[r²SCAN] NbMn₄In (F4̄3m): atomic volume = 17 Å^3/atom
[OFR2] SrYIn4 (I-4m2): atomic volume = 29 Å^3/atom
[PET-OMat-S (machine-learned potential)] TaCu₃ (P4/mmm) (remark: doubtful): atomic volume = 14 Å^3/atom
[r²SCAN] Ag₂CoBr₄ (I4̄2m): atomic volume = 31 Å^3/atom
[PET-OMAD-S (machine-learned potential)] BN (boron nitride) (F4̄3m), biaxially strained by +1% in the (111) plane: atomic volume = 6 Å^3/atom [measured: unstrained BN (F-43m): volume 5.91 Å³/atom (diffraction)]
[r²SCAN] RuPSe (P2₁/c), biaxially strained by +2.25% in the (001) plane: atomic volume = 17 Å^3/atom
[HSE06] Al₇As₅Sb₂ (R3m): atomic volume = 25 Å^3/atom
[r²SCAN] MoCuPt (I4mm): atomic volume = 14 Å^3/atom
[r2SCAN-L] BaPtZnAl2 (I4mm): atomic volume = 22 Å^3/atom
[HSE06] BeCu2SnSeS3 (P1), at 10 GPa: atomic volume = 17 Å^3/atom
[PET-OMat-S+D3(BJ) (machine-learned potential)] Mg₂Cd₃S₃Te₂ (R3m), ε_[112̄0] = +0.8%, uniaxial: atomic volume = 28 Å^3/atom
[PBEsol] SrInGaSnO6 (R3): atomic volume = 13 Å^3/atom
[HSE06] Rb₂K₂Ag₂AsP (Pm): atomic volume = 31 Å^3/atom
[r²SCAN] MgCd₃Se₄ (P4̄3m): atomic volume = 28 Å^3/atom
[SevenNet-l3i5 (machine-learned potential)] CsRbTeF₆ (P3), biaxially strained by +0.5% in the (0001) plane: atomic volume = 20 Å^3/atom
[optPBE-vdW] Zr₆In₃CAs₂ (Cm): atomic volume = 22 Å^3/atom